Simulation summary

GGA-PBEsol gives the (010) surface of Sb2Se3 [P21/m] (4.0 Å film) a computed smallest valence-to-conduction band gap at the same k-point of 1.642 eV. In the lab, bulk Sb2Se3 (Pnma) shows a smallest direct gap of 1.22 eV.
r²SCAN gives lonsdaleite germanium a cell parameter a of 3.995 angstrom, a lattice parameter c of 6.601 angstrom, a ρ_calc of 5.286 g/cm3, a nearest-neighbor distance averaged over all atoms of 2.452 angstrom and an average distance from Ge to its 4 nearest neighbors of 2.456 angstrom. Experiment gives Ge (Fd-3m) a density of 5.33 g/cm³ (300 K). Experiment gives Ge (P63/mmc) a = 3.986, c = 6.577 Å (nanostructure, synchrotron X-ray diffraction).
HSE12s gives the Ba1 Na2 Se4 Si1(100) surface [No. 121] (7.4 Å film) a conduction band minimum below the vacuum level of 3.31 eV.
MACE-MPA-0 (machine-learned potential) predicts that a neutral vacant Hf site (VHf) in Cr1 Hf1 N3 Ti1 [No. 156] (24-atom cell, from the pure elements) (remark: not the ground state) has an energy of formation of 2.84 eV.